DFT results

Q: What does PBE+D3(BJ) give for the (100) surface of rutile SnO2 (space group P42/mnm) (4.8 Å film)?
A: The electron affinity is 6.6 eV.
In the lab, SnO2 (P42/mnm) shows an electron affinity of 4.8 eV.

Task: estimate the PBE+D3(BJ) result for the (010) face of orthorhombic bismuth selenoiodide (BiSeI) (space group Pnma, No. 62) (8.4 Å thick).
Answer: electron affinity 3.8 eV
When BiSeI (Pnma) is measured, the electron affinity is 4.1 eV (film, UPS ionisation energy minus the measured optical gap).

Q: What does PBE+D3 give for a sheet of GeSSe (space group P3m1) (1 layer) (remark: doubtful)?
A: The electron affinity is 5.5 eV.

Task: estimate the GGA-PBE result for the (100) face of monoclinic Al<sub>4</sub>N<sub>3</sub>F<sub>3</sub> (space group C2, No. 5) (12.3 Å thick).
Answer: electron affinity 3.2 eV

Q: What does r²SCAN+D3(BJ) give for a sheet of rhombohedral Sb2Se3 (space group R-3m) (2 layers)?
A: The electron affinity is 4.8 eV.
Experiment gives Sb2Se3 (Pnma) an electron affinity of 4.15 eV.

Q: What does GGA-PBEsol give for a free-standing 2D crystal of rhombohedral InSbSeTe<sub>2</sub> (space group R3m, No. 160) (1 monolayer) (remark: doubtful)?
A: The electron affinity is 4.4 eV.

Q: What does r²SCAN give for the (010) face of monoclinic Ga<sub>2</sub>AsP (space group Cm, No. 8) (17.6 Å thick)?
A: The electron affinity is 3.8 eV.

Task: estimate the HSE06@PBE result for the (11-20) face of magnesium metasilicate ilmenite (4.7 Å thick).
Answer: electron affinity 2.3 eV

Task: estimate the PBE+D3(BJ) result for a slab cut parallel to the (010) plane of MgZn<sub>2</sub>S<sub>3</sub> (slab thickness ca. 12 Å, Miller indices {110} referred to the underlying cubic lattice).
Answer: electron affinity 3.3 eV

Task: estimate the revPBE+D3(BJ) result for the (110) face of diamond (carbon) (hydrogen-terminated film, 5.0 Å thick).
Answer: electron affinity 1.1 eV

Q: What does HSE give for the (11-20) face of trigonal InGaSb<sub>2</sub> (space group P3m1, No. 156) (8.9 Å thick)?
A: The electron affinity is 3.6 eV.

Q: What does GGA-PBE give for the (001) face of reidite (zirconium silicate) (7.8 Å thick)?
A: The electron affinity is 3.3 eV.